CuFeH4 [Cmmm, #65] by PBEsol → volume 6.8 Å³/atom
Mn2FeNi [P4/mmm, #123] by WC → magnetic moment per atom 1.87 μB per atom
TaRu2Al [P4/mmm, #123] by PBE → E_f -0.66 eV/atom
GaAl2Sb2As [P3m1, #156], +2% isotropic strain within the (10-10) plane by PET-OMAD-S (machine-learned potential) → min. optical phonon freq. at Γ (imag. as negative) 44.40 cm-1
ZrSn3Te8 [R-3m, #166] by r2SCAN → E_f -0.33 eV/atom
ordered LiTa0.5Nb0.5Se3 [P4/m, #83] by PBEsol → calculated VBM–CBM gap 0.00 eV
ordered In0.75Ga0.25As [R3m, #160], lattice parameters set to In3GaP4 values by PBE (remark: doubtful: the gap is so narrow that the bands may be crossed or inverted) → calculated VBM–CBM gap 0.13 eV; vs experimental value: unstrained In0.75Ga0.25As (alloy, F-43m): band gap 0.57 eV (13 K, photoluminescence)
FePd2Pt [Fmmm], no spin by BLYP (remark: doubtful: it includes the strain energy of another functional's geometry) → energy relative to the ferromagnetically initialized state 1328 meV per Fe atom